First-principles data

Ca8Bi3AsO2 (Amm2)
functional: r²SCAN
volume: 25.8 Å³/atom

Zr2CoPtCu2Sn2 (P-4m2)
functional: HSE06
volume: 16.4 Å³/atom

RuAsSe (P2_1), +2% biaxial strain in the (001) plane
functional: r2SCAN-L
volume: 18.6 Å³/atom

TaMoRu2Ni2Si6 (Cm), +3% uniaxial strain along [001]
functional: PBEsol
volume: 14.8 Å³/atom

delafossite copper indium oxide
functional: PET-OMat-S+D3(BJ) (machine-learned potential)
volume: 13.9 Å³/atom
experiment: volume = 13.60 Å³/atom (diffraction)

LaLu2Ni4Zn2 (C2/m)
functional: MACE-MPA-0 (machine-learned potential)
volume: 17.9 Å³/atom

HfO3 (R-3m)
functional: PBEsol
volume: 16.7 Å³/atom

La2Ir3GaSi4 (P-4m2), at 3 GPa
functional: r²SCAN
volume: 17.7 Å³/atom